Simulation summary

crystal	space group	system	functional	result	experiment
Cu2ZnSiSe2Te2	Fmm2	+2% uniaxial strain along [001]	HISS	calculated band gap 1.37 eV	-
YRhNi	Imma	-	DFT-PBEsol	energy of formation -0.61 eV/atom	-
LiZnN	F-43m	+1% uniaxial strain along [111], other dimensions held	HSE06@PBE	calculated band gap 1.86 eV	unstrained LiZnN (F-43m): band gap 1.91 eV (at an unstated temperature)
ordered Mg₀.₂Zn₀.₈O	C2/m, no. 12	-	DFT (r2SCAN)	volume 9.6 Å³/atom	-
Nb-Rh-Zn compound NbRh₂Zn	I4/mmm, no. 139	-	DFT (r2SCAN)	energy of formation -0.60 eV/atom	-
In-Ga-Zn compound InGa₂Zn	P4/mmm, no. 123	-	OFR2	energy of formation 0.18 eV/atom	-
potassium lanthanum telluride (KLaTe₂)	R-3m, no. 166	-	PET-MAD-S 1.6 (machine-learned potential)	shear modulus (Hill average) 15.77 GPa; Young's modulus (Hill average) 39.01 GPa; elastic constant C11 49.80 GPa; elastic constant C12 13.39 GPa; elastic constant C13 15.43 GPa; elastic constant C33 36.16 GPa	-
Ti-Zn-Al compound Ti₃Zn₂Al	P4/mmm, no. 123	-	SOGGA	energy of formation -0.28 eV/atom	-
cadmium phosphide (CdP₂)	I4₁22, no. 98	-	PET-OMAD-S (machine-learned potential)	shear modulus (Hill average) 26.88 GPa; Young's modulus (Hill average) 68.61 GPa; elastic constant C11 60.60 GPa; elastic constant C12 41.03 GPa; elastic constant C13 41.23 GPa; elastic constant C33 106.3 GPa	-
SrAgZnGa	R3m	-	DFT (r2SCAN)	volume 23.7 Å³/atom	-
zirconium platinum nickel germanide (Zr₂PtNiGe₂)	P-4m2, no. 115	-	DFT-PBEsol	volume 17.9 Å³/atom	-
sodium radium phosphide (Na₄RaP₂)	R-3m, no. 166	uniaxial strain ∥ [1-100]: -2%	N12-SX	calculated smallest direct gap 1.401 eV; energy relative to the unstrained cell 2.089 meV/atom; uniaxial stress, positive in tension -1.301 GPa	-
ordered Mg₀.₇₅Hg₀.₂₅S	P-43m, no. 215	at 3 GPa	DD-RSH-CAM	calculated band gap 3.74 eV	-
Ta-Ti-W compound TaTi₂W₃	P4/mmm, no. 123	-	PET-OMat-S (machine-learned potential)	shear modulus (Hill average) 33.65 GPa; Young's modulus (Hill average) 95.41 GPa; elastic constant C11 232.2 GPa; elastic constant C12 168.4 GPa; elastic constant C13 176.9 GPa; elastic constant C33 234.1 GPa	-
Co-Rh-Ni-Mg compound Co₂RhNi₃Mg₆	Immm, no. 71	-	PET-MAD-S 1.6 (machine-learned potential)	lowest optical phonon at the zone centre (negative if imaginary) 70.76 cm⁻¹	-
Ca-Y compound CaY₃	P-6m2, no. 187	-	AM05	volume 33.3 Å³/atom	-